Calculated properties

1. BaZr(BO3)2 [P21/m]: HSE06 calculated minimum vertical gap between the valence and conduction bands 5.10 eV
2. RbNiO2 [Pmmn]: HSE06 calculated electronic band gap 2.30 eV
3. Mn2Ni4Zn [P2/m]: r2SCAN E_f -0.21 eV atom⁻¹
4. CsCrCl3 [Cmcm]: HSE06 volume 29.8 A^3/atom [lab value: CsCrCl3 (P63mc): volume 28.38 Å³/atom (diffraction)]